Calculated properties

According to DFT (r2SCAN), D019 Co<sub>3</sub>Mo ((0001) biaxial strain, ε = +0.5%) has a magnetic moment of 0.43 μB/atom.

According to DFT (r2SCAN), Cu<sub>2</sub>Ni<sub>2</sub>Co<sub>3</sub> (R3m, #160) (at a pressure of 6 GPa) has a near-Fermi-level density of states (DOS, window half-width ≈ 0.2 eV) of 0.758 states/eV per atom, a spin polarisation near the Fermi level of -65.36 % and a highest spin magnetic moment among all atomic sites of 1.879 μB.

At the HSE06+D3(BJ) level, C<sub>2</sub>H<sub>4</sub>N<sub>2</sub>S<sub>2</sub> (P2<sub>1</sub>/c, #14) (at a pressure of 1 GPa) shows a m<sub>e</sub>* of 1.33 m_0.

According to PET-OMAD-S (machine-learned potential), Ga<sub>2</sub>Ag<sub>2</sub>Y (I4/mmm, #139) has a bulk modulus of 91 GPa.

According to SG4, PbAgLa<sub>2</sub> (Fm-3m, #225) has a frequency of the lowest Γ-point optical mode (negative values denote imaginary frequencies) of 54.83 1/cm.

At the PET-OMat-S (machine-learned potential) level, W<sub>4</sub>Al (I4/m, #87) shows a formation energy from the elements of 0.00 eV per atom.

In experiments on unstrained AlTi4N3 (P63/mmc), the volume is 11.33 Å³/atom (diffraction). According to MACE-MPA-0 (machine-learned potential), 413 MAX phase AlTi<sub>4</sub>N<sub>3</sub> ((10-10) biaxial strain, ε = +1%) has a cell volume per atom of 11.5 Å³ per atom.

Measurements on GaN (phase not stated) find a hole mass of 0.6 m_e (4 K). At the DFT (LDA) level, zinc-blende gallium nitride shows a hole effective mass m<sub>h</sub>* harmonically averaged over directions of 0.362 m_0.

According to DFT-PBEsol, VZr<sub>8</sub> (I4/mmm, #139) has a cell volume per atom of 21.0 Å³ per atom.

According to DFT-PBEsol, ordered InP<sub>0.5</sub>As<sub>0.5</sub> (R-3m, #166) has a C<sub>44</sub> of 23.29 GPa, an isotropic Poisson ratio (VRH) of 0.281, an empirically predicted hardness H<sub>V</sub> of 4.238 GPa, a longitudinal sound speed in the polycrystalline material of 4.231 km/s, a polycrystalline transverse sound velocity of 2.335 km/s and a Debye temperature from elastic constants of 258.0 K.

According to DFT-PBEsol, Zn<sub>2</sub>Au<sub>2</sub>LaCd (P-3m1, #164) has a near-Fermi-level density of states (DOS, window half-width ≈ 0.2 eV) of 0.541 states/eV per atom.

At the SevenNet-0 (machine-learned potential) level, AgNiRh<sub>2</sub>Co<sub>2</sub> (Amm2, #38) shows a frequency of the lowest Γ-point optical mode (negative values denote imaginary frequencies) of 94.20 1/cm.